## Nb(BO3)(TeO3) (Pc)
hybrid DFT (HSE06) results
formation energy: -2.0 eV/atom

## Bi2GeO5 (Cmc21)
DFT-PBE results
magnetic moment: 0.0 μB/atom

## La3Zn (Pm-3m)
DFT (r2SCAN) results
bulk modulus: 37 GPa

## Mg2NiCo2O5 (I4/mmm)
r2SCAN+U results
largest atomic moment: 2.58 μB
magnetisation: 0.00 T
lead of parallel spins over the best other order: -86 meV per magnetic atom

## BAsS3 (P213)
DFT (r2SCAN) results
magnetic moment: 0.0 μB/atom

## NaMnCl3 (R-3)
DFT (r2SCAN) results
magnetisation μ0M in r2SCAN: 0.00 T

## Li9NSe3 (Pm-3m)
DFT (r2SCAN) results
formation energy: -1.1 eV/atom

## Ti2Fe3P (P63/mmc)
DFT (r2SCAN) results
formation energy: -0.5 eV/atom

## Sc2TiNi3Si3 (Amm2)
DFT-PBE results
magnetic moment: 0.0 μB/atom

## Mn2OCl2 (I-4m2)
r2SCAN+U results
largest atomic moment: 4.03 μB
magnetisation: 0.00 T
lead of parallel spins over the best other order: -117 meV per magnetic atom

## Rb2U2O7 (C2/m)
DFT (r2SCAN) results
magnetic moment: 0.0 μB/atom

## K2PtH6 (Fm-3m)
DFT-PBE results
formation energy: -0.4 eV/atom

## Rb2SrTa2O7 (I4/mmm)
hybrid DFT (HSE06) results
calculated least direct gap: 4.15 eV

## Na4Zr2Si3O12 (R-3c)
G₀W₀@r2SCAN, before the exciton results
calculated band gap by G0W0, before the exciton: 7.29 eV

## BaLuHgF7 (I4mm)
DFT (r2SCAN) results
density: 7.64 g/cm³
energy above competing phases: 55 meV/atom
cohesive energy: 4.77 eV/atom

## AlThTe3 (R-3)
r2SCAN+rVV10 results
density: 5.93 g/cm³
energy above competing phases: 130 meV/atom
cohesive energy: 4.42 eV/atom

## KLuPo2 (P63/mmc)
r2SCAN+rVV10 results
calculated band gap: 1.4 eV

## Mn4O5 (P2/c)
DFT (r2SCAN) results
volume: 11 Å³/atom

## alpha-EuB3O6
DFT (r2SCAN) results
remark: the magnetic order is undecided
largest atomic moment: 5.97 μB
magnetisation: 0.70 T
lead of parallel spins over the best other order: 1 meV per magnetic atom

## SrCaI3 (Cmc21)
r2SCAN+rVV10 results
formation energy: -1.7 eV/atom

## LaZrAs (I4/mmm)
DFT (r2SCAN) results
density: 6.77 g/cm³
energy above competing phases: 93 meV/atom
cohesive energy: 5.30 eV/atom
states at Fermi level: 0.55 per eV per atom

## KCuAu2S2 (C2/m)
hybrid DFT (HSE06) results
calculated band gap: 2.0 eV

## PdTl5Pb2 (I4/m)
DFT (r2SCAN) results
density: 11.27 g/cm³
cohesive energy: 2.57 eV/atom
states at Fermi level: 0.488 per eV per atom

## LiMnFeO3 (C2221)
r2SCAN+U results
formation energy: -1.9 eV/atom

## CoFe2Se4 (P2/c)
DFT (r2SCAN) results
magnetic moment: 0.0 μB/atom

## K3MnCl5 (P63/mcm)
r2SCAN+rVV10 results
calculated least direct gap: 2.86 eV

## VO2 (Pna21)
r2SCAN+U results
largest atomic moment: 0.83 μB
magnetisation: 0.35 T
lead of parallel spins over the best other order: 16 meV per magnetic atom

## Ce2Ni12P7 (P-6)
DFT (r2SCAN) results
density: 7.62 g/cm³
energy above competing phases: 25 meV/atom
cohesive energy: 4.94 eV/atom
states at Fermi level: 0.74 per eV per atom

## Pt2Xe3F14 (P1)
r2SCAN+D4 results
density: 4.98 g/cm³
energy above competing phases: 18 meV/atom

## MnTcO3 (R3c)
DFT (r2SCAN) results
largest atomic moment: 4.00 μB
magnetisation: 0.00 T
lead of parallel spins over the best other order: -202 meV per magnetic atom

## TiHg (P4/mmm)
DFT (r2SCAN) results
volume: 19 Å³/atom
expt.: volume 18.29 Å³/atom (diffraction)

## SrRu2B2 (Fddd)
DFT-PBE results
volume: 15 Å³/atom